Computed values

compound & symmetry & case & method & remark & result & measured \\
\hline
monoclinic SnCdMg$_{2}$O$_{4}$ & Pm & at 2 GPa & rev-vdW-DF2 & - & calculated lowest direct bandgap 0.934 eV & - \\
orthorhombic FeMo & Cmme & +2% uniaxial strain along [100] & r2SCAN meta-GGA & - & net magnetization 1.26 Bohr magnetons per atom & - \\
rock-salt SnSe & Fm-3m & - & DFT-LDA & without LO-TO splitting & top zone-centre optical mode 50 cm-1 & - \\
orthorhombic Mo$_{3}$TiS$_{4}$Se$_{4}$ & Pmm2 & +3% biaxial strain in the (010) plane & r2SCAN+rVV10 & - & ΔE vs. the undeformed cell 23.59 meV per atom; half-trace of the in-plane stress tensor (compression negative) 6.336 GPa & - \\
Cu2S & P43212 & +1% uniaxial strain along [110] & r2SCAN+D3(BJ)-ATM & - & calculated lowest direct bandgap 1.169 eV & Cu2S (γ (chalcocite), P21/c): smallest direct gap 1.83 eV (film, 300 K, transmission and reflection) \\
orthorhombic AlGaPbTe$_{4}$ & I222 & - & DFT (PBE) & - & heat of formation -0.37 eV per atom & - \\
rhombohedral MoCrN$_{2}$ & R-3m & - & DFT (PBE) & not the ground state & net magnetization 0.70 Bohr magnetons per atom & - \\
wurtzite ZnTe & - & +1.5% biaxial strain in the (0001) plane & DFT (PBEsol) & - & relative change in the (0001) interplanar spacing -0.804 % & - \\
monoclinic Nb$_{2}$AsP & Pc & +1.5% uniaxial strain along [010] & CHGNet 0.3.0+D3(BJ) (machine-learned potential) & - & atomic volume 16.4 Å³ per atom & - \\
rhombohedral CoRu & R-3m & - & DFT-LDA & not the ground state & D(E) averaged from about 0.2 eV below to about 0.2 eV above E$_{F}$ 1.393 states/eV per atom; average band velocity magnitude at E$_{F}$ 4.021 10⁵ m/s; spin polarization near the Fermi level 6.87 %; maximum local spin moment 0.457 μB & - \\
rhombohedral Bi$_{2}$NdLa & R-3m & - & PET-OMat-S (machine-learned potential) & - & lowest optical phonon frequency at Γ (imaginary shown as negative) 79.61 cm-1 & - \\
trigonal NbSi$_{4}$C$_{5}$ & P3m1 & - & DFT (PBE) & - & heat of formation -0.08 eV per atom & - \\
trigonal Cu$_{2}$SSe & P3m1 & -1% biaxial strain in the (100) plane & DFT (PBEsol) & - & lattice constant c 16.74 angstrom; theoretical density 5.650 g/cm3; ⟨d$_{NN}$⟩ 2.280 angstrom; shortest center-to-vertex distance in the Cu coordination polyhedron 2.261 angstrom; maximum distance from Cu to its first-shell neighbors 2.826 angstrom; relative change in the (100) interplanar spacing 1.344 % & - \\
L12 GaFe$_{3}$ & Pm-3m & +3% uniaxial strain along [001] & DFT (PBEsol) & - & net magnetization 1.74 Bohr magnetons per atom & - \\
trigonal CdHgSe$_{2}$ & P3m1 & at 2 GPa & rev-vdW-DF2 & - & lowest optical phonon frequency at Γ (imaginary shown as negative) 18.66 cm-1 & - \\
cubic HfSiO$_{4}$ & F-43m & - & PET-OMat-S (machine-learned potential) & - & bulk modulus B$_{0}$ 108 GPa & - \\
GeTi3O8 & R3m & - & MACE-MPA-0 (machine-learned potential) & - & atomic volume 24.0 Å³ per atom & - \\
CdTe & - & -0.5% uniaxial strain along [001] & r2SCAN meta-GGA & without LO-TO splitting & top zone-centre optical mode 137 cm-1 & unstrained CdTe (F-43m): highest zone-centre phonon 141 cm⁻¹ (Raman scattering) \\
orthorhombic Hg$_{2}$SnCdSe$_{4}$ & Pmmm & - & PET-MAD-S 1.6 (machine-learned potential) & - & lowest optical phonon frequency at Γ (imaginary shown as negative) -49.20 cm-1 & - \\
TiSSe & - & 2D form & DFT (PBEsol) & - & D(E) averaged from about 0.2 eV below to about 0.2 eV above E$_{F}$ 0.280 states/eV per atom & - \\
trigonal TiSiC$_{2}$ & P3m1 & - & DFT (PBE) & - & reciprocal of the direction-averaged inverse hole effective mass 0.764 m0 & - \\
C40 NbSi$_{2}$ & - & +1.5% uniaxial strain along [1-100] & PET-OMat-S (machine-learned potential) & - & ΔE vs. the undeformed cell 2.967 meV per atom; uniaxial stress σ (positive in tension) 4.155 GPa & - \\
LaAsTe & Pnma & +3.6% biaxial strain in the (001) plane & PET-OMat-S (machine-learned potential) & - & ΔE vs. the undeformed cell 25.75 meV per atom; half-trace of the in-plane stress tensor (compression negative) 3.646 GPa & - \\
rhombohedral Cr$_{2}$YLaO$_{6}$ & R3 & at 5 GPa & DFT (PBE) & - & maximum local spin moment 2.500 μB & - \\